Within revM06, LiCd2GaSe4 [I-4] is found to have an average volume per atom of 25.8 Å3/atom.
2H beta-GaSe (+1% uniaxial strain along [11-20]) was studied in SCAN0, where its theoretical VBM–CBM gap equals 2.68 eV. As measured, unstrained GaSe (P63/mmc) has a band gap of 2.0 eV.
Within GAM, BaSrCrSnO6 [F-43m] is found to have an electronic DOS in a window of about ±0.2 eV centered on the Fermi energy of 0.506 states/eV per atom, a near-E_F spin polarization of 100 % and a maximum local spin moment of 2.286 μB.
Within PET-OMAD-S (machine-learned potential), Nb7C2N5 [Immm] (-2% biaxial strain in the (010) plane) is found to have an average volume per atom of 10.4 Å3/atom.